First-principles data

[r2SCAN+rVV10] Ca2TiO4 (I4/mmm): net magnetization = 0.00 μB/atom
[r²SCAN] Heusler AlCo2Ti (Fm-3m, cubic): net magnetization = 0.00 μB/atom; vs experimental value: saturation moment per atom 0.185 μB
[r2SCANh] Mg2Se4Si (Pnma, orthorhombic): net magnetization = 0.00 μB/atom
[r²SCAN] Ge6Mn6Tm (P6/mmm, hexagonal) (remark: 4f moments left out): net magnetization = 0.00 μB/atom
[r2SCAN+rVV10] Ba3Fe2O6 (I4/mmm): net magnetization = 0.00 μB/atom
[r²SCAN] AlCCo2Gd2 (Immm, orthorhombic) (remark: the magnetic order is undecided): net magnetization = 0.00 μB/atom
[r2SCAN+rVV10] YAl3Ge3 (R-3): net magnetization = 0.00 μB/atom
[r²SCAN] In3Rh2Ti3 (P-62m, hexagonal): net magnetization = 0.00 μB/atom
[HSE06] CuGaHg2S4 (Cm, monoclinic): net magnetization = 0.00 μB/atom
[HSE06] Pr2Mo3O12 (C2/c) (remark: 4f moments left out): net magnetization = 0.00 μB/atom
[B3LYP] Ga8N7O16PZn16 (Pm, monoclinic): net magnetization = 0.00 μB/atom
[r2SCAN+rVV10] Ag6F12Hf (R-3, rhombohedral) (remark: the magnetic order is undecided): net magnetization = 0.11 μB/atom
[r2SCAN+U] FeKNa2O3 (Pnma, orthorhombic): net magnetization = 0.00 μB/atom
[r²SCAN] Al7MoO48W12 (P1, triclinic) (remark: the magnetic order is undecided): net magnetization = 0.04 μB/atom
[HSE06] AuCu18P18Sr17 (C2, monoclinic): net magnetization = 0.00 μB/atom
[r²SCAN] Ir3La6Pt (P2_1/m, monoclinic): net magnetization = 0.00 μB/atom